DFT results

β-PtI2 (110) surface, 10.3-Å-thick slab by DFT (PBEsol) → ionization potential 5.36 eV
β-GaS (P63/mmc), sheet, 3 layers by PBE+D3(BJ) → ionization potential 5.78 eV [experiment: GaS (P63/mmc): ionisation energy = 6.5 eV]
orthorhombic Ga4AlAs5 (100) surface (Imm2, No. 44), 6.0-Å-thick slab by HSE06@PBE → ionization potential 5.48 eV
orthorhombic Na2Te (010) surface (Pnma, No. 62), 7.2-Å-thick slab by DFT (PBE) → ionization potential 4.54 eV
SiGe3H, sheet by vdW-DF → ionization potential 4.49 eV
3R-WS2 (R3m), sheet, 1 layer by HSE06@PBE → ionization potential 5.87 eV [experiment: WS2 (R3m): ionisation energy = 5.74 eV (film, 1 layer)]
rhombohedral ZnCl2 (R-3m, No. 166), two-dimensional (2D) nanosheet, 3 layers thick by DFT-LDA → ionization potential 7.97 eV
antifluorite Li2Se (110) surface, 8.5-Å-thick slab by DFT (PBE) → ionization potential 5.26 eV
YInSSe2, two-dimensional (2D) nanosheet by HSEsol (remark: doubtful) → ionization potential 7.56 eV
orthorhombic LiBC5 (010) surface (Amm2, No. 38), 7.6-Å-thick slab by DFT (PBE) → ionization potential 5.27 eV
Ba2OS (R-3m), (11-20) surface, 6.2 Å film by PBE+D3(BJ) → ionization potential 2.79 eV
ilmenite NaSbO3 (11-20) surface, 5.3-Å-thick slab by optB88-vdW → ionization potential 6.99 eV
In2Ga2AlP5 (Cm), (010) surface, 7.9 Å film by DFT (r2SCAN) → ionization potential 5.62 eV
orthorhombic BaAg2TiSe4 (001) surface (I222, No. 23), 12.6-Å-thick slab by DFT (PBEsol) → ionization potential 5.06 eV
KI, (001) film, about 10 Å thick by PBE+D3(BJ) → ionization potential 5.68 eV
Si5CGe4 (Imm2), (100) surface, 3.7 Å film by DFT (PBEsol) → ionization potential 5.06 eV
monoclinic KO3Cl (010) surface (P21/m, No. 11), 8.4-Å-thick slab by DFT (PBEsol) → ionization potential 6.66 eV
β-KBiS2 (11-20) surface, 12.3-Å-thick slab by DFT (r2SCAN) → ionization potential 4.58 eV
c-Si (001) surface, 13.7-Å-thick slab passivated with hydrogen by optB86b-vdW → ionization potential 5.07 eV
alpha-GeSe, two-dimensional (2D) nanosheet, 3 layers thick by HSE06@PBE → ionization potential 4.78 eV [experiment: GeSe (orthorhombic (GeS-type, Pnma)): ionisation energy = 5.47 eV (photoemission)]
M'-YTaO4 (010) surface (P2/c, No. 13), 16.3-Å-thick slab by DFT (PBE) → ionization potential 7.47 eV
tetragonal Pb4TeSSe2 (110) surface (P4mm, No. 99), 9.2-Å-thick slab by DFT (PBEsol) → ionization potential 4.39 eV
trigonal Ca2Zn2S3Se (11-20) surface (P3m1, No. 156), 10.4-Å-thick slab by DFT (PBE) → ionization potential 5.04 eV
Al3As2Sb (Imm2), (100) surface, 6.2 Å film by hybrid DFT (HSE06) → ionization potential 5.65 eV
monoclinic HfTiO4 (001) surface (P2/c, No. 13), 10.2-Å-thick slab by DFT (PBE) → ionization potential 6.05 eV
TiO2-II (100) surface (Pbcn, No. 60), 4.5-Å-thick slab by DFT (PBE) → ionization potential 7.91 eV [experiment: TiO2 (phase not stated): ionisation energy = 7.3 eV]
monoclinic MoSTe (Cm, No. 8), two-dimensional (2D) nanosheet, 2 layers thick by PBE+D3(BJ) → ionization potential 4.89 eV
SnGeO4 (P-421m), (100) surface, 9.2 Å film by DFT (r2SCAN) → ionization potential 8.42 eV
wurtzite MgS (10-10) surface (P63mc, No. 186), 10.5-Å-thick slab by HSE06@PBE → ionization potential 7.09 eV
tetragonal CsRbFCl (110) surface (P4mm, No. 99), 9.5-Å-thick slab by HSE03 → ionization potential 6.66 eV
tetragonal GeSi5 (100) surface (I-4m2, No. 119), 5.8-Å-thick slab passivated with hydrogen by HSE06@PBE → ionization potential 5.19 eV
rhombohedral Zn2SSe (11-20) surface (R3m, No. 160), 3.9-Å-thick slab by DFT-LDA → ionization potential 5.97 eV